cubic Mo (Im-3m, No. 229), (1 1 1) facet, 4.5-Å-thick slab / DFT-PBE (remark: doubtful) / N(E) within ~0.2 eV of E_F: 0.656 states/eV per atom
Sn2Ge5C (Pm) / DFT-PBEsol / density ρ: 5.600 g/cc / mean nearest-neighbour (NN) spacing: 2.345 Å / cell parameter a: 6.890 Å / cell length b: 4.018 Å / length of lattice vector c: 13.12 Å / β angle of the conventional unit cell: 90.13 °
hcp Hf (P63/mmc, No. 194), (11-20) facet, 9.6-Å-thick slab / DFT-PBEsol / work function φ: 3.25 eV [measured: Hf (hcp, P63/mmc): work function 3.9 eV (photoemission)]
MoO3 (P4/nmm) / DFT-PBE (remark: doubtful) / length of lattice vector c: 4.222 Å
rhombohedral ScInO3 (R-3, No. 148), (0001) facet, 18.9-Å-thick slab / r²SCAN+rVV10 / E_vac − E_VBM: 6.43 eV
hexagonal HfN (P63/mmc, No. 194), (10-10) facet, 5.5-Å-thick slab / MS2 / calculated energy gap: 0.00 eV [measured: bulk HfN (Fm-3m): band gap 0 eV (a metal, no gap)]
tetragonal SrSnN2 (P4/nmm, No. 129) / HSE03 / calculated energy gap: 1.30 eV
1T-HfSe2 (P-3m1, No. 164), two-dimensional (2D) nanosheet, 3-layer stack / PBE+D3(BJ) / E_vac − E_VBM: 5.44 eV
triclinic Hf2Pt2S7Se (P1, No. 1) / HSE06@PBE / calculated largest spacing between adjacent energy levels near the Fermi level: 1.188 eV / calculated gap between the highest occupied and lowest unoccupied levels: 1.188 eV
trigonal Cr2SiTe6 (P-3m1, No. 164), Al_Cr defect, x_Al = 12.5% / vdW-DF-cx / N(E) within ~0.4 eV of E_F: 0.521 states/eV per atom / spin polarization around the Fermi energy: 30.47 % / total spin magnetic moment of the cell: 16.79 μB / maximum atom-resolved spin moment: 2.968 μB
tetragonal Nd2SbO2 (I4/mmm, No. 139), (1 0 1) facet, 3.8-Å-thick slab / DFT-PBE / work function φ: 3.49 eV
orthorhombic ZrTiPt2Si2 (Pmn21, No. 31), (1 0 0) facet, 5.8-Å-thick slab / DFT-PBEsol / work function φ: 4.52 eV
orthorhombic VOCl (Pmmn, No. 59), biaxially strained by +1.5% in the (001) plane / DFT (LDA) (remark: doubtful: it relaxed to a cell whose proportions differ from the given one's by over 8%) / maximum atom-resolved spin moment: 2.088 μB [measured: VOCl (Pmmn): ordered moment 1.3 μB (for V, roughly, at 2 K, by neutron diffraction, on a powder)]
Cd2Zn3S5 (R3m), (11-20) surface, 6.0 Å film / DFT-PBE / mean nearest-neighbour (NN) spacing: 2.362 Å / film thickness t from the outermost nuclear positions: 4.541 Å / shortest nearest-neighbor distance: 2.267 Å
wurtzite AlAs (P63mc), S substituting for As, 1 in 18 / SCAN (remark: doubtful) / total spin magnetic moment of the cell: 0.200 μB / maximum atom-resolved spin moment: 0.004 μB
orthorhombic In2Al2P3As (Cmm2, No. 35) / DFT-r2SCAN / G_H: 40.19 GPa / isotropic Young's modulus in the Voigt–Reuss–Hill (VRH) scheme: 102.5 GPa / VRH Poisson's ratio: 0.275 / H_V (empirical estimate): 6.069 GPa / longitudinal sound velocity v_l (polycrystalline): 5.704 km s⁻¹ / transverse elastic wave velocity in the polycrystal: 3.179 km s⁻¹
trigonal ZrTiSe2S2 (P3m1, No. 156), Br_S defect (site 3 of 4), substituted fraction x = 1/12 / PBE+D3(BJ) / cell parameter a: 3.555 Å / length of lattice vector c: 23.40 Å / ⟨d_NN⟩ (dopant site, 3-fold coordination): 2.787 Å / atomic volume change ΔΩ/Ω_0: 1.069 %
trigonal SnSi5 (P3m1, No. 156) / DFT-PBE / V/N: 22.8 Å³ per atom
beta-NaFeO2-type LiGaS2, Li_S⁰ defect (site 1 of 2), 32 atoms per supercell / DFT-PBEsol / calculated largest spacing between adjacent energy levels near the Fermi level: 1.507 eV / calculated gap between the highest occupied and lowest unoccupied levels: 0.162 eV [measured: undoped LiGaS2 (Pna21): band gap 4.15 eV]
In2SeS (P3m1), sheet, 2 layers / PBE+D3(BJ) / harmonic mean of the directional hole effective masses: 2.648 m_e
antifluorite Na2Te, (3 1 1) facet, 8.7-Å-thick slab / DFT-PBE / E_vac − E_VBM: 3.88 eV
monoclinic HfZrS4 (C2/m, No. 12), two-dimensional (2D) nanosheet, 2-layer stack / DFT (LDA) / energy of cleavage: 0.26 J m-2
orthorhombic HfMoSi (Pnma, No. 62), (0 0 1) facet, 4.1-Å-thick slab / DFT-PBE / calculated energy gap: 0.00 eV
InGaS2, two-dimensional (2D) nanosheet / HSEsol / calculated energy gap: 2.96 eV
Al3P2As (Imm2), (100) surface, 5.9 Å film / PBE+D3(BJ) (remark: doubtful: it includes the strain energy of another functional's geometry) / surface energy γ: 1.17 J m-2
rhombohedral InAl4P3As2 (R3m, No. 160), Al_P⁰ defect (next to 3 Al and 1 In), 40 atoms per supercell / DFT-r2SCAN (remark: doubtful) / total spin magnetic moment of the cell: 0.222 μB / maximum atom-resolved spin moment: 0.030 μB
monoclinic TiPtSe2Te2 (Cm, No. 8), two-dimensional (2D) nanosheet, layer count 1 / DFT (LDA) / N(E) within ~0.2 eV of E_F: 0.210 states/eV per atom
GeTe, (11-20) film, about 13 Å thick, with Sn for the outermost Ge / DFT (LDA) / calculated energy gap: 0.19 eV
Mo4GaS8 (F-43m) / DFT-PBEsol / V/N: 17.4 Å³ per atom [measured: volume 17.77 Å³/atom (diffraction)]
monoclinic KRbY2Cd2As4 (Cm, No. 8) / DFT-PBEsol / average nearest-neighbor distance around Rb (CN = 17): 3.752 Å / average nearest-neighbor distance around K (CN = 17): 3.736 Å
SnGeSb4Se4Te4 (Cm) / optB88-vdW / V/N: 31.1 Å³ per atom
hexagonal PdNi (P-6m2, No. 187), (11-20) facet, 8.0-Å-thick slab / DFT-r2SCAN / work function φ: 4.53 eV